Calculations on face-centered cubic Cu with GGA-PBE (remark: doubtful) yield a Hill-averaged shear modulus G_H of 52.60 GPa, a Young's modulus E in the Hill approximation of 140.8 GPa, a C11 of 182.0 GPa, a C12 of 127.5 GPa, a C44 of 81.59 GPa and a ν (Hill average) of 0.339. In the lab, it shows a shear modulus of 48.3 GPa (293 K, 99.9% purity), a Young's modulus of 117 GPa (hard temper), a C11 of 168.4 GPa (fcc), a C12 of 121.4 GPa (single crystal, 300 K), a C44 of 75.4 GPa (cubic, single crystal, 298 K) and a Poisson's ratio of 0.34 (isotropic).
Calculations on wurtzite AlN (-0.8% uniaxial deformation along [0001]) with r²SCAN yield a calculated minimum vertical band gap of 4.927 eV. As measured, unstrained AlN (2H, P63mc) has a band gap of 6.2 eV (300 K).
Calculations on Co2Pd (space group #139) with GGA-PBE yield a net magnetization of 1.24 μB per atom.
Calculations on PtCoNi2 (space group #160) with PET-OMat-S (machine-learned potential) yield a C44 of 80.12 GPa, a ν (Hill average) of 0.296, a longitudinal acoustic velocity (polycrystalline average) of 5.178 km s⁻¹, an aggregate shear-wave velocity V_S of 2.788 km s⁻¹ and a Θ_D (elastic) of 401.1 K.
Calculations on HfZrVNb2N5 (space group #44) with r²SCAN (remark: doubtful: it includes the strain energy of another functional's geometry) yield an E_form of -1.48 eV per atom.
With PET-OMat-S+D3(BJ) (machine-learned potential), we obtain for Al3PAsSb (space group #8) a lowest zone-center optical phonon frequency (negative if imaginary) of 50.29 cm-1.
Calculations on W3TiS7Se (space group #156) with LDA yield a calculated energy band gap of 0.00 eV.
With WC, we obtain for stannite Cu2HgSiTe4 a bulk modulus B of 54 GPa.
Calculations on a two-dimensional structure of MoS2 with GGA-PBEsol yield an electron affinity χ of 4.08 eV.
Calculations on PtIr3 (space group #10) with GGA-PBE yield an Ir-site bond distance averaged over the first neighbor shell of 2.855 Å.
With PBE+D3(BJ), we obtain for ReSTe (space group #160) an E_form of -0.10 eV per atom.
With bond-order (force field), we obtain for ordered Cd0.5Zn0.5Te (space group #160) (under biaxial strain of -1.2% in the (0001) plane) a lowest zone-center optical phonon frequency (negative if imaginary) of 61.66 cm-1.
Calculations on Si3C5 (space group #215) (under biaxial strain of -2.25% in the (001) plane) with PBE+D3 (remark: without LO-TO splitting) yield a highest phonon wavenumber at q = 0 (without LO–TO splitting) of 935 cm-1.
With GGA-PBEsol, we obtain for ordered Ga0.75Al0.25N (space group #215) (under biaxial strain of -2% in the (001) plane) a strain-induced change in total energy of 7.769 meV per atom and a mean in-plane stress (negative in compression) of -5.657 GPa.
With LDA+SOC, we obtain for WS2 (space group P63/mmc) an average volume per atom of 17.1 Å3/atom. In the lab, WS2 (P63/mmc) shows a volume of 17.68 Å³/atom (diffraction).
Calculations on ThRu3Si2 (space group #191) with GGA-PBEsol yield a density of states within about 0.2 eV of the Fermi energy of 0.640 states/eV per atom, a Hill-averaged shear modulus G_H of 96.12 GPa, a Young's modulus E in the Hill approximation of 250.4 GPa, a C11 of 337.6 GPa, a C12 of 106.5 GPa and a C13 of 177.9 GPa.
With GGA-PBEsol, we obtain for a two-dimensional structure of FeBr2 (+3% in-plane biaxial strain) a lowest zone-center optical phonon frequency (negative if imaginary) of 90.35 cm-1.
Calculations on Cd8S5Se3 (space group Pm) (+1% uniaxial strain along [001]) with PET-MAD-S 1.6 (machine-learned potential) yield an average volume per atom of 26.6 Å3/atom.
Calculations on a two-dimensional structure of MnFeP2Te6 with GGA-PBEsol (remark: doubtful) yield a net magnetization of 0.26 μB per atom.
Calculations on K2AgGaH6 (space group #225) (external pressure of 9 GPa) with GGA-PBEsol yield a lattice parameter a of 7.421 Å, a mass per unit volume of 4.255 g/cm^3, an average nearest-neighbor distance ⟨d_NN⟩ of 1.982 Å, a smallest first-neighbour distance of hydrogen of 1.810 Å, a largest H–ligand distance in the first coordination shell of 1.900 Å and a change in cell volume of -12.20 %.
Calculations on a two-dimensional structure of ordered Bi2Se0.5S2.5 with GGA-PBE yield a calculated energy band gap of 1.17 eV.
Calculations on Eu3Ga (space group #225) with SevenNet-l3i5 (machine-learned potential) yield an E_form of -0.18 eV per atom.
Calculations on AlBAs2 (space group P-6m2) with PBE+D3(BJ) (remark: doubtful) yield a lattice parameter c of 27.71 Å.
With rVV10, we obtain for ScB2N3 (space group #12) (lattice parameters set to AlB2N3 values) (remark: doubtful) a reciprocal of the direction-averaged inverse hole effective mass of 1.981 m_0.